CsAuI₄O₁₂ (space group P1̄) was studied in HSE06 hybrid DFT, where its calculated direct band gap equals 3.18 eV. When CsAuI4O12 (C2) is measured, the band gap is 2.6 eV.

anion-initiated GaInAs₂ on Ga₃InAs₄ under +0% strain was studied in PBE (remark: positive if it keeps its carrier in the second material), where its valence band offset equals -0.0994 eV and its conduction band edge discontinuity at the interface equals -0.0719 eV.

A (010) slab of lithium gallium oxide LiGaO₂ (space group Pmc2₁) was studied in r2SCAN+rVV10, where its VBM depth below vacuum (semi-local functional) equals 6.47 eV and its electron affinity χ from a semilocal functional equals 2.69 eV.

Pd2Ga3 (space group P-3m1) was studied in r2SCAN meta-GGA, where its crystallographic density Dx equals 8.64 g/cm³, its formation energy ΔEcp relative to the most competing phases equals -5 meV atom⁻¹, its cohesive energy (E_coh) equals 3.88 eV/atom and its density of states at the Fermi level equals 0.30 per eV per atom.